Within TASK, HMgPSr (P-6m2) (remark: doubtful: the cell's symmetry or starting geometry may have kept it from a lower structure) is found to have a hole conductivity effective mass (directional harmonic mean) of 0.490 m_0.
CuNaS3Zr (Cmcm) was studied in r²SCAN (remark: doubtful), where its hole conductivity effective mass (directional harmonic mean) equals 0.584 m_0.
ordered Mg0.5Cd0.5At2 (P2221) ((2,2) superlattice) was studied in r²SCAN, where its hole conductivity effective mass (directional harmonic mean) equals 0.643 m_0.
CaMg2S3 (P-3m1) was studied in r²SCAN, where its hole conductivity effective mass (directional harmonic mean) equals 0.554 m_0.
Within r²SCAN, chalcopyrite cadmium silicon arsenide is found to have a hole conductivity effective mass (directional harmonic mean) of 0.161 m_0.
BaSrSn2N4 (P2221) (2 + 2 superlattice) was studied in HSE06, where its hole conductivity effective mass (directional harmonic mean) equals 1.134 m_0.
Within GGA-PBEsol, ordered Si0.5Ge0.5S2 (I-4) ((1,1) superlattice) (remark: doubtful) is found to have a hole conductivity effective mass (directional harmonic mean) of 1.103 m_0.
ordered HfSi0.5Ge0.5O4 (P2/c) ((2,2) superlattice) was studied in r²SCAN, where its hole conductivity effective mass (directional harmonic mean) equals 2.377 m_0.
delafossite AgAlO2 (R-3m) was studied in AK13 (remark: doubtful), where its hole conductivity effective mass (directional harmonic mean) equals 1.220 m_0.
Ga2O5Zn2 (R3m) was studied in r²SCAN, where its hole conductivity effective mass (directional harmonic mean) equals 1.299 m_0.
Within r²SCAN, ordered AgAl0.5Ga0.5S2 (P2221) ((2,2) superlattice) is found to have a hole conductivity effective mass (directional harmonic mean) of 0.740 m_0.
ordered Sr0.5Ca0.5AgP (P-3m1) was studied in HSE06, where its hole conductivity effective mass (directional harmonic mean) equals 0.125 m_0.
Within GGA-PBEsol, ordered InSe0.5S0.5 (P2/m) ((1,1) superlattice) (remark: doubtful: it relaxed to a cell whose proportions differ from the given one's by over 8%) is found to have a hole conductivity effective mass (directional harmonic mean) of 0.288 m_0, a max. Γ phonon freq. (computed cell) of 299.5 cm-1 and a median energy of optical transitions of 3.273 eV.
As measured, SnSe (orthorhombic, Pnma) has a hole mass of 0.15 m_e (density-of-states). SnSe (tin selenide) (P21/m) was studied in rev-vdW-DF2 (remark: doubtful: the gap is so narrow that the bands may be inverted), where its hole conductivity effective mass (directional harmonic mean) equals 0.080 m_0.
Within HLE17, AsPSiZn (P-4) ((2,2) superlattice) is found to have a hole conductivity effective mass (directional harmonic mean) of 0.373 m_0.
ordered Mg0.75Zn0.25Se0.25S0.25Te0.5 (Pm) ((2,2) superlattice) was studied in r2SCAN+D4, where its hole conductivity effective mass (directional harmonic mean) equals 0.526 m_0.
HgGeS (Pmmn) was studied in r²SCAN (remark: doubtful: it relaxed to a cell whose proportions differ from the given one's by over 8%), where its hole conductivity effective mass (directional harmonic mean) equals 0.308 m_0.
When MnWO4 (P2/c) is measured, the ordered moment is 4.5 μB (wolframite, monoclinic P2/c, for Mn, 9 K, neutron diffraction). hübnerite (manganese tungstate) was studied in r2SCAN+rVV10 (remark: not the ground state), where its hole conductivity effective mass (directional harmonic mean) equals 1.020 m_0 and its largest local spin magnetic moment μ_spin equals 4.262 μ_B.
Within r²SCAN, K2AlInSb2 (Cm) (3 + 3 superlattice) is found to have a hole conductivity effective mass (directional harmonic mean) of 0.474 m_0.
Within GGA-PBEsol, post-perovskite magnesium metagermanate is found to have a hole conductivity effective mass (directional harmonic mean) of 1.727 m_0.
Within GGA-PBEsol, ordered HfAuIn0.5Ga0.5 (R3m) ((1,1) superlattice) is found to have a hole conductivity effective mass (directional harmonic mean) of 0.726 m_0, a polycrystalline shear modulus in the Voigt-Reuss-Hill approximation of 56.87 GPa, a VRH-averaged elastic modulus E of 149.2 GPa, a Poisson's ratio (Voigt–Reuss–Hill average) of 0.312, a polycrystalline longitudinal sound velocity of 4.077 km s⁻¹ and a v_t (polycrystal) of 2.132 km s⁻¹.
Within WC, Ba2FHI2 (P21/m) ((2,2) superlattice) (remark: doubtful) is found to have a hole conductivity effective mass (directional harmonic mean) of 1.377 m_0.
delafossite CuInO2 (R-3m) was studied in HSE06, where its hole conductivity effective mass (directional harmonic mean) equals 2.425 m_0.
Within mTASK, BaSrCd2Bi2H2 (P4mm) (1 + 1 superlattice) is found to have a hole conductivity effective mass (directional harmonic mean) of 0.388 m_0 and a median energy of optical transitions of 4.041 eV.